DFT results

| Crystal | Symmetry | lab value | Functional | Volume [Å³ per atom] |
|---|---|---|---|---|
| Au₃RhMg₂ | Pm, No. 6 | - | r2SCAN | 17 |
| Cu₂LaSi | P6₃/mmc, No. 194 | - | r2SCAN | 19 |
| Ga₂NiZr | I4mm, No. 107 | - | r2SCAN | 15 |
| C₁₃H₁₃FN₂O₃ | P1̄, No. 2 | - | r2SCAN+rVV10 | 9 |
| Cu2HfBr6 | R-3 | - | r2SCAN+rVV10 | 26 |
| V₃NaK₂F₁₂ | R3̄, No. 148 | - | r2SCAN+U | 15 |
| Zn₄Ni₃ | R3̄m, No. 166 | - | r2SCAN | 13 |
| Sc3PdPt2Ga3 | P-62m | - | r2SCAN | 17 |
| Rb₂PaP₂O₈ | P3̄, No. 147 | - | r2SCAN | 19 |
| Ba3HoInS6 | R-3c | - | r2SCAN+rVV10 | 26 |
| ZnAu₁₂Cu₃ | P4/mmm, No. 123 | - | r2SCAN | 16 |
| In₅Sb | P6̄2m, No. 189 | - | r2SCAN | 27 |
| Rb2Np2PuSe6 | C2/m | - | r2SCAN+rVV10 | 34 |
| Sc₂At₃ | C2/m, No. 12 | - | r2SCAN+rVV10 | 37 |
| Ca3N2 | Pbcn | - | r2SCAN | 17 |
| Cu₂SeS₃ | Pm, No. 6 | - | r2SCAN | 17 |
| AlCu | P2₁/m, No. 11 | AlCu (C2/m): volume = 14.03 Å³/atom (diffraction) | r2SCAN | 14 |
| C12H20Cl2ORuS | P-1 | - | r2SCAN+rVV10 | 10 |
| Au₃PtMg₄ | P4/mmm, No. 123 | - | r2SCAN | 17 |
| Co₂Ti₃Zr | Cmcm, No. 63 | - | r2SCAN | 16 |
| C₁₇H₁₄FIO₂S | P1̄, No. 2 | - | r2SCAN+rVV10 | 10 |
| C4H12ClP | P63mc | - | r2SCAN+rVV10 | 10 |
| TcSr₂LiO₆ | P2₁/c, No. 14 | - | r2SCAN | 12 |
| La2O2(O2) | Amm2 | - | r2SCAN | 15 |
| SnIn₃Nb₁₂ | Pmmm, No. 47 | - | r2SCAN | 19 |
| barium orthoborate | Pnnm, No. 58 | - | r2SCAN | 17 |
| CaLaAgTe2Se | Cmcm | - | r2SCAN+rVV10 | 29 |
| AlIr₄La₂Ge₃ | P4̄m2, No. 115 | - | r2SCAN | 19 |
| RaZnCO₃F₂ | P6₃/m, No. 176 | - | r2SCAN | 13 |
| AlZn₄Ag | C2/c, No. 15 | - | r2SCAN | 15 |
| Sn₂V₃NbC₂ | P3m1, No. 156 | - | r2SCAN | 14 |
| V₅Ge₂As | I4/mcm, No. 140 | - | r2SCAN | 14 |